Compound & Space group & measured & Theory & Theoretical band gap [eV] \\
\hline
cristobalite-like germanium diselenide & #122 & GeSe2 (P21/c): band gap 2.74 eV (at an unstated temperature) & G0W0 with spin-orbit coupling & 2.49 \\